First-principles data

When InP (space group P-6m2) is calculated with GFN1-xTB (tight binding), the bulk modulus is 88 GPa. Experimentally, InP (F-43m) has a bulk modulus of 71 GPa (from measured elastic constants).

We ran PBEsol on SnCdSSe (space group R3m) and found that its volume is 30.0 Å³ per atom.

When ordered Sc0.6In0.2Al0.2N (space group Imm2) (-1.5% biaxial strain in the (001) plane) is calculated with PBE, the calculated smallest direct gap is 1.017 eV.

When KRb3Ni2O4 (space group Amm2) (+2.4% biaxial strain in the (001) plane) is calculated with WC, the calculated band gap is 1.01 eV.

We ran r2SCAN+rVV10 on germanium ditelluride (space group P4_2/nmc) and found that its calculated band gap is 0.00 eV. In experiments on GeTe2 (phase not stated), the optical gap is 0.82 eV (film, annealed at 100 °C, partly crystallised, Tauc plot).

When Y4GaN5 (space group R-3m) is calculated with PBEsol, the density is 6.185 g/cm³, the mean distance to the nearest neighbour is 2.356 Å, the lattice constant a is 3.379 Å, the lattice constant c is 40.36 Å and the mean distance from the Y site to its 6 nearest neighbours is 2.399 Å.

We ran PBE on δ-Pd2Al3 (-3% biaxial strain in the (11-20) plane) and found that its density of states within about 0.2 eV of the Fermi level is 0.233 states/eV per atom.

When Pb2ZrSnO6 (space group Amm2) is calculated with HSE03, the calculated smallest direct gap is 3.122 eV.

We ran MACE-MPA-0 (machine-learned potential) on Tl2SiBrI5 (space group I4mm) and found that its volume is 39.4 Å³ per atom.

We ran PBEsol on WGeSi2O8 (space group C2/m) (+1% uniaxial strain along [010], other dimensions held) and found that its energy relative to the unstrained cell is 1.294 meV/atom and its uniaxial stress, positive in tension is 5.109 GPa.

When AuScO2 (space group R-3m) is calculated with PBE, the hole mass (harmonic mean over directions) is 0.413 m_e.

We ran PBE on Cd2HgS2Se (space group P3m1) (+0.8% biaxial strain in the (0001) plane) (remark: without LO-TO splitting) and found that its highest zone-center phonon frequency is 265 cm⁻¹.